{"formula": "1T-ZrTe2", "sg": "P-3m1", "xc": "rev-vdW-DF2", "average volume per atom [Å3/atom]": 30}
{"formula": "fluoborite (BF3Mg3O3)", "xc": "r2SCAN+rVV10", "average volume per atom [Å3/atom]": 10, "experimental value": "volume = 10.41 Å³/atom (diffraction)"}
{"formula": "Bi4As2Se3", "sg": "P-3m1", "xc": "hybrid DFT (HSE06)", "calculated lowest direct bandgap [eV]": 0.44}
{"formula": "CsO3Sb", "sg": "No. 148", "xc": "diffusion Monte Carlo on cohesion (with LDA's fixed nodes)", "E_coh (DMC) [eV/atom]": 4.19}
{"formula": "antiperovskite CInTi3", "sg": "No. 221", "xc": "DFT (r2SCAN)", "average volume per atom [Å3/atom]": 15}
{"formula": "monoclinic Ga2S3", "sg": "Cc", "case": "(201) surface", "xc": "DFT (r2SCAN)", "E_surf [J/m²]": 0.4}
{"formula": "Cs2AgAlF6", "sg": "Fm-3m", "xc": "DFT (r2SCAN)", "calculated band-gap energy [eV]": 4.2}
{"formula": "Cu2MgSnTe4", "sg": "No. 121", "xc": "hybrid DFT (HSE06)", "calculated lowest direct bandgap [eV]": 0.83, "calculated band gap with SOC [eV]": 0.61}
{"formula": "F2O2Sr2", "sg": "No. 12", "xc": "hybrid DFT (HSE06)", "calculated band-gap energy [eV]": 5.0}
{"formula": "chalcopyrite InLiTe2", "sg": "No. 122", "xc": "AFQMC on cohesion (with the RPA's size correction)", "AFQMC cohesive energy [eV/atom]": 3.01, "proportion of the cohesion energy arising from correlation effects [%]": 39.5}
{"formula": "As12O20Ti", "sg": "No. 197", "xc": "DFT (r2SCAN)", "calculated band-gap energy [eV]": 3.2}
{"formula": "CuSbSe", "sg": "No. 62", "xc": "optB86b-vdW", "average volume per atom [Å3/atom]": 25}